* calcium magnesium oxide (CaMgO₂) [Pmn2₁]: DFT (r2SCAN) volume 12.7 Å³ per atom
* ScGaSiO5 [Pnnm]: DFT (r2SCAN) volume 12.5 Å³ per atom
* CdSn2Sb2 [I41/amd]: r2SCAN+rVV10 volume 34.6 Å³ per atom
* copper indium oxide (Cu₃InO₃) [I4₁32]: DFT (r2SCAN) volume 15.3 Å³ per atom
* LiAsSe2 [Cc]: r2SCAN+rVV10 volume 21.9 Å³ per atom; vs observed: volume 21.74 Å³/atom (100 K, diffraction)
* silver fluoride (AgF) [P6₃/mmc]: DFT (r2SCAN) volume 17.8 Å³ per atom; vs observed: AgF (Fm-3m): volume 14.89 Å³/atom (diffraction)
* CaV₄CoInSi [P4/mbm]: DFT (r2SCAN) volume 17.0 Å³ per atom
* LaScC2 [P1], no spin: r2SCAN+rVV10 volume 16.3 Å³ per atom
* zirconium osmium carbide (Zr₅Os₃C) [P4/mmm]: DFT (r2SCAN) volume 17.3 Å³ per atom
* CaAgCuCl4 [Cm]: DFT (r2SCAN) volume 23.8 Å³ per atom
* nickel zirconium oxide (NiZrO₃) [Cmcm]: r2SCAN+U volume 10.2 Å³ per atom
* iron nickel antimonide (Fe₃Ni₃Sb₄) [P1̄]: r2SCAN+rVV10 volume 15.6 Å³ per atom
* titanium cobalt boride (Ti₂CoB₆) [Pmma]: DFT (r2SCAN) volume 8.2 Å³ per atom
* ordered Sc₀.₂₅Ga₀.₇₅N [Pmn2₁]: DFT (r2SCAN) volume 11.5 Å³ per atom
* ScGeNbO₆ [P1̄]: DFT (r2SCAN) volume 10.8 Å³ per atom
* Ca₄SnBi₄ intermetallic [P2₁2₁2₁]: DFT (r2SCAN) volume 32.7 Å³ per atom